Simulation summary

## Ni6InAs (P4/mmm)
MACE-MPA-0 (machine-learned potential) results
volume per atom: 12.3 Å3/atom

## Lu2AgTl (Fm-3m), at 1.5 GPa
DFT-r2SCAN results
volume per atom: 23.4 Å3/atom

## cubic KCdF3 (Pm-3m)
DFT-r2SCAN results
volume per atom: 16.9 Å3/atom
lab value: KCdF3 (Pnma): volume 16.13 Å³/atom (diffraction)

## Ba2ZrTiO6 (Pmm2), at 4 GPa
DFT-PBE results
volume per atom: 13.9 Å3/atom

## wurtzite silicon carbide, -0.5% uniaxial strain along [11-20]
DFT-PBEsol results
volume per atom: 10.3 Å3/atom
lab value: unstrained SiC (P63mc): volume 10.34 Å³/atom (diffraction)

## Ga2AlIn3P6 (#157)
SCAN results
volume per atom: 22.8 Å3/atom

## ordered W0.375Mo0.625N (#156)
PET-OMat-S (machine-learned potential) results
volume per atom: 10.2 Å3/atom

## HgPbSeTe (#186)
PBE+D3(BJ) results
volume per atom: 35.1 Å3/atom

## ordered PtPdGe0.5Si0.5 (#8), -1.2% uniaxial strain along [010]
DFT-PBEsol results
volume per atom: 15.7 Å3/atom

## CdZnSe2 (R3m)
SevenNet-l3i5+D3(BJ) (machine-learned potential) results
volume per atom: 25.6 Å3/atom

## CuGaRbAs2 (#115), at 6 GPa
DFT-PBE results
volume per atom: 24.0 Å3/atom

## SnMn3 (#194)
DFT-PBEsol results
volume per atom: 13.2 Å3/atom